With hybrid DFT (HSE06), we obtain for NaCNS (Pnma) a volume of 19.6 A^3/atom. As measured, it has a volume of 19.36 Å³/atom (diffraction).
With DFT (PBEsol), we obtain for YMoN3 (Ama2) a volume of 14.3 A^3/atom.
With DFT (PBEsol), we obtain for GaSO3H (P-1, no. 2) a volume of 13.5 A^3/atom.
Calculations on GdCuGe (P6_3/mmc, no. 194) with PET-OMat-S (machine-learned potential) yield a volume of 19.7 A^3/atom.
Calculations on Nb2Co3Cu (Ama2, no. 40) with DFT (PBEsol) yield a volume of 12.5 A^3/atom.
Calculations on CaAu2Si2 (Fmmm, no. 69) with DFT (PBEsol) yield a volume of 18.7 A^3/atom. Experimentally, CaAu2Si2 (I4/mmm) has a volume of 18.70 Å³/atom (diffraction).
With PET-OMAD-S+D3(BJ) (machine-learned potential), we obtain for InSnI3 (C2/m, no. 12) (remark: doubtful: it relaxed to a cell whose proportions differ from the given one's by over 8%) a volume of 35.2 A^3/atom.
Calculations on inverse Heusler Mn2CoSi with PET-OMat-S (machine-learned potential) yield a volume of 11.1 A^3/atom.
With DFT (PBEsol), we obtain for Y4ScSiTe5 (C2/m, no. 12) a volume of 28.7 A^3/atom.
With PET-MAD-S 1.6 (machine-learned potential), we obtain for Li3LaAu4 (C2/m, no. 12) a volume of 18.7 A^3/atom.
With DFT (r2SCAN), we obtain for Ag (metallic silver) a volume of 17.3 A^3/atom. When Ag (Fm-3m) is measured, the volume is 16.87 Å³/atom (diffraction).
With vdW-DF-C09, we obtain for Rb2Li2ZnCdSe4 (C222, no. 21) a volume of 24.8 A^3/atom.